First-principles data

At the PET-MAD-S 1.6 (machine-learned potential) level, Hf$_{2}$Ti$_{2}$CN$_{3}$ (space group R$\bar{3}$m) (remark: without LO-TO splitting) shows a maximum zone-center phonon frequency (no LO-TO splitting) of 600 cm^-1.

At the DFT-PBE level, the (110) surface of tetragonal SiS2 (space group I-42d) (10.0 Å film) shows a specific surface energy of 0.56 J/m².

At the PET-OMat-S (machine-learned potential) level, the (10$\bar{1}$0) face of wurtzite indium monoarsenide (11.1 Å thin film) shows a specific surface energy of 0.39 J/m². Measurements on InAs (F-43m) find a surface energy of 0.43 J/m² (single crystal, (110) face, indentation).

According to DFT-PBEsol, the (10$\bar{1}$0) face of 2H-gallium monoarsenide (7.0 Å thin film) has an EA of 3.96 eV. As measured, GaAs (F-43m) has an electron affinity of 4.07 eV (300 K).

According to SevenNet-0 (machine-learned potential), the (10$\bar{1}$0) face of PdAu (space group R$\bar{3}$m) (4.1 Å thin film) has a specific surface energy of 1.17 J/m².

According to DFT-PBEsol, SiSe$_{2}$ (silicon(IV) selenide) (space group I$\bar{4}$2d) has a mass density of 4.058 g/cm³, a ⟨d$_{NN}$⟩ of 2.295 Å, a lattice parameter a of 5.792 Å, a cell length c of 9.077 Å and an average distance between Se and its 2 nearest neighbours of 2.295 Å. Experimentally, SiSe2 (Ibam) has a density of 3.65 g/cm³.

According to r2SCAN+D3(BJ), 4H-niobium(IV) selenide (remark: doubtful) has a DOS within ~0.4 eV of E$_{F}$ of 0.705 states/eV per atom.

At the DFT-PBE level, the (010) face of Pb$_{3}$HgSeTe$_{3}$ (space group Amm2) (6.1 Å thin film) (remark: doubtful: it includes the strain energy of another functional's geometry) shows a specific surface energy of 0.39 J/m².

According to PBE+D3, ordered Ga$_{0.5}$In$_{1.5}$O$_{3}$ (space group R3) has a heat of formation of -1.61 eV/atom.

At the rev-vdW-DF2 level, ordered Sc$_{0.5}$In$_{0.125}$Al$_{0.125}$Ga$_{0.25}$N (space group P2/m) shows a calculated energy band gap of 0.76 eV.

At the rVV10 level, the (10$\bar{1}$0) face of TiMoN$_{2}$ (space group P$\bar{3}$m1) (4.9 Å thin film) (remark: doubtful: it includes the strain energy of another functional's geometry) shows a specific surface energy of 2.12 J/m².

According to DFT-PBEsol, alpha-quartz germanium oxide (space group P3$_{2}$21) has an atomic volume of 13.6 A^3/atom. Measurements on it find a volume of 13.53 Å³/atom (diffraction).

At the DFT-PBEsol level, the (11-20) surface of wurtzite ZnSe (space group P63mc) (7.9 Å film) shows an EA of 3.69 eV. As measured, ZnSe (cubic, F-43m) has an electron affinity of 4.09 eV.

According to DFT-PBE, F$_{O}$ (site 2 of 3) in TiGe$_{3}$O$_{8}$ (space group Cmmm) (on 1 of 16 sublattice sites) (remark: doubtful) has a calculated largest gap near E$_{F}$ of 1.768 eV.

At the DFT-HSE06 level, the (010) face of ordered Sn$_{0.5}$Ge$_{0.5}$O$_{2}$ (space group Cmmm) (6.6 Å thin film) shows a calculated energy band gap of 2.69 eV.

At the DFT (LDA) level, Cd$_{Ga}$ in ordered In$_{0.5}$Ga$_{0.25}$Al$_{0.25}$As (space group Pmm2) (on 1 of 4 sublattice sites) (remark: doubtful) shows an average nearest-neighbor distance at the 4-coordinate dopant site of 2.571 Å.

According to WC, CsCl-type AgY has a calculated energy band gap of 0.00 eV. Experimentally, AgY (Pm-3m) has a band gap of 0 eV (B2 (CsCl type), a metal, no gap).

At the DFT-PBEsol level, Fe$_{Co}$ in Co$_{2}$NiSi$_{6}$ (space group P$\bar{3}$m1) (Fe doping level: 25%) shows a DOS within ~0.4 eV of E$_{F}$ of 0.308 states/eV per atom.

According to HSE06@PBE, a 2D form of ordered InSe$_{0.5}$S$_{0.5}$ (space group R3m) (1-layer) (remark: doubtful) has a valence band maximum below the vacuum level of 6.79 eV.

According to WC, a 2D form of ordered SnS$_{0.5}$Se$_{0.5}$ has a valence band maximum below the vacuum level of 4.29 eV.

According to GLLB-SC, a 2D form of ordered WSe$_{1.5}$Te$_{0.5}$ (space group C2/m) (layer count 2) has a calculated energy band gap of 1.56 eV.

At the HSE06@PBE level, the (010) face of ordered In$_{0.5}$Ga$_{0.5}$N (space group Pmc2$_{1}$) (5.9 Å thin film) shows a calculated min. direct gap of 1.735 eV. When In0.5Ga0.5N (alloy, wurtzite, P63mc) is measured, the band gap is 1.75 eV (film, 295 K, optical absorption).

At the PBE+D3(BJ) level, a 2D form of romarchite (tin(II) oxide) (layer count 3) shows an EA of 3.79 eV. When SnO (P4/nmm) is measured, the electron affinity is 3.8 eV (printed film about 4 nm thick, UPS).

According to DFT (LDA), Mo$_{2}$GaC MAX phase has a DOS within ~0.4 eV of E$_{F}$ of 0.583 states/eV per atom.